DFT results

Within HSE06, schiavinatoite (BNbO4) is found to have a theoretical energy band gap of 4.24 eV.
Within r²SCAN, Mg2S4SeZn3 [Cm, monoclinic] is found to have a ΔEf of -1.21 eV per atom.
Within AMSET without the carriers' screening of phonons (r2SCAN's bands fitted to HSE06's, with spin-orbit coupling), CuGaTe4Zn2 [I-42m, tetragonal] is found to have an n-type Seebeck coefficient S (10¹⁹ cm⁻³, 600 K, AMSET) of -296 uV/K, an intrinsic electron–polar-phonon scattering rate at 600 K of 46.5 per ps, a ratio of POP to total scattering rate for electrons in the pristine crystal at T = 600 K of 84 % and an n-type electrical conductivity from AMSET at a carrier density of 10¹⁹ cm⁻³ and T = 600 K of 126 S/cm.
Within r²SCAN, Sc3RuC4 [Immm] is found to have a principal plasma energy ratio ħω_p,mid/ħω_p,max of 0.80, a planar-surface αs of 53 %, a luminous transmittance in daylight (10 nm film) of 28 %, a plasmonic quality factor −ε1/ε2 at 633 nm of 0.00, an optical reflectance for 633 nm light of 46 % and a 633 nm reflectivity contrast between light polarizations of 16 points.
Within r²SCAN, the (11-20) surface of MnCuGa [P63/mmc] is found to have a work function of 4.63 eV.
Within r2SCAN+rVV10, NdCo2Ge2 [I4/mmm] is found to have a volumetric mass density of 8.22 g/cm3, an energy above the convex hull of competing phases of -35 meV/atom and a D(EF) of 0.54 per eV per atom.
AlBr4Cu [P-42c, tetragonal] was studied in r²SCAN, where its atomic volume equals 29.3 Å3/atom. In experiments on it, the volume is 29.04 Å³/atom (293 K, diffraction).
The (131) facet of Cs2Te3 [Cmc2_1, orthorhombic] was studied in r2SCAN+rVV10, where its γ_surf equals 0.29 J/m².
Within r2SCAN with the gap of HSE06, with independent particles, BaGdCuO2(BO3) [P4bm] is found to have an imaginary refractive index k of the film at 193 nm of 0.06 and a film refractive index at 193 nm of 1.97.
HgO4Y2 [C2/m, monoclinic] was studied in r2SCANh, where its atomic volume equals 14.8 Å3/atom.
Within r²SCAN, AcAu3 [P6_3/mmc, hexagonal] is found to have a modulus of elasticity in shear of 26 GPa and a Young's modulus E of 70 GPa.
Within r2SCAN+rVV10, the (0001) facet of Si2Te3 [P-31m, trigonal] is found to have a γ_surf of 0.16 J/m².